Simulation summary

Fe3GaSi2 (P6/mmm) was studied in r²SCAN, where its calculated band gap equals 0.00 eV.
Niᵢ in anatase titania was studied in the study of a defect (r2SCAN, against HSE06's band edges), where its defect's formation energy in mid-gap, under the growth that favours it equals -1.06 eV and its interstitial's formation energy in mid-gap, from its element equals -1.06 eV.
Within r2SCAN+rVV10, Sb8Se3S9 (P-1) is found to have a volume of 25.4 Å³ per atom.
Within HSE, AlSnO(BO₃) (Pnma) is found to have a complexity factor of the electrons in HSE06 of 6.4, an electron mass in HSE06, in the lightest direction of 0.81 mₑ, an electron mass in HSE06, in the heaviest direction of 2.76 mₑ, a least vertical distance from the electrons' band to the next, near its edge, in HSE06 of 0.00 eV, an assured complexity factor of the electrons in HSE06 of 4.7 and an assured density-of-states mass of the electrons in HSE06 of 3.99 mₑ.
Within r²SCAN, the Mg₃Ag₇In₂ (114) surface (I4/mmm) is found to have a work function of 4.05 eV.
Within r²SCAN, the Ba₂₄CoSn₇O₄₀ (110) surface (I4̄) is found to have a surface energy of 0.67 J/m².
Ti₃SiN (Cmcm) was studied in r2SCAN, at 300 K with vibrations, where its volume at 300 K with vibrations by r2SCAN equals 13.14 Å³ per atom.
the Hf₂NiP (111) surface (P2₁/m) (no spin) was studied in r²SCAN, where its surface energy equals 1.86 J/m².
K₃Au₃Sb₂ (R3̄m) was studied in r2SCAN+rVV10, where its volume equals 29.4 Å³ per atom. As measured, it has a volume of 29.83 Å³/atom (diffraction).
NdNi₆Ge₄ (P6̄m2) was studied in DFT-LDA (remark: 4f moments left out), where its net magnetic moment equals 0.00 μB per atom.
Within HSE, Ag₂HgGeS₄ (Pc) is found to have a calculated least direct gap of 1.58 eV, a calculated band gap with spin-orbit coupling of 1.57 eV, a density of 5.47 g/cm³ and an energy above competing phases of -15 meV/atom. In experiments on Ag2HgGeS4 (orthorhombic), the density is 5.629 g/cm³ (X-ray density).
Within HSE06 with spin-orbit coupling, SrLaCuS3 (Pnma) is found to have a calculated band gap of 1.96 eV. As measured, SrLaCuS3 (alloy, Pnma) has a band gap of 1.86 eV (diffuse reflectance).
Within r2SCAN+DMFT at 600 K with a fixed double counting, paramagnetic, Fe₆CoSi (P4/mmm) (double counting: fixed, kelvin: 600) is found to have a paramagnet's gap by DMFT of 0.0 eV, a paramagnet's largest lasting local moment along one axis by DMFT of 2.14 μB and a largest instantaneous local moment along one axis by DMFT of 2.49 μB.
Within G₀W₀@r2SCAN (with r2SCAN's spin-orbit coupling added), CsLaCdTe₃ (Cmcm) is found to have a calculated least direct gap by G0W0 with spin-orbit coupling of 2.63 eV and a calculated excess of the least direct gap over the band gap by G0W0 with spin-orbit coupling of 0.00 eV.
Within r2SCAN+D4, GeSiTe₃ (P3̄1m) is found to have an exfoliation energy of 17.8 meV/Å² and an exfoliation energy without the dispersion term of 6.49 meV/Å².
Within r²SCAN, Sr₃Sc₂O₆ (I4/mmm) is found to have a density of 4.52 g/cm³, an energy above competing phases of 35 meV/atom and a cohesive energy of 6.13 eV/atom.
Within derived from HSE06, and from the study of doping limits (r2SCAN+rVV10, against HSE06's band edges), K3SbTe3 (P213) is found to have a span between the two doping limits of 1.98 eV.
Within r2SCAN+U, CaMg₃₀TiO₃₂ (P4/mmm) is found to have a formation energy of -3.01 eV per atom.
Within r2SCAN+rVV10, PdGeSb (P2₁/c) is found to have a net magnetic moment of 0.00 μB per atom.
ThCu₅Sn (Pnma) was studied in r²SCAN, where its bulk modulus equals 125 GPa.
Within r²SCAN, CrGa2 (P4/mmm) is found to have a largest atomic moment of 2.68 μB, a magnetisation of 0.00 T, a size of the spin polarisation at Fermi level of 0.00 % and a lead of parallel spins over the best other order of -187 meV per magnetic atom.
Within r2SCAN+rVV10, the Ge₃Te₄ (011̄8) surface (R3̄m) is found to have a work function of 4.61 eV.
Within r²SCAN, Ca₇CoNb₈F₄₈ (P1̄) is found to have a formation energy of -3.53 eV per atom.
lanthanum arsenate (LaAsO₄) (P2₁/c) was studied in r2SCAN+rVV10, where its shear modulus equals 65 GPa and its Young's modulus equals 165 GPa.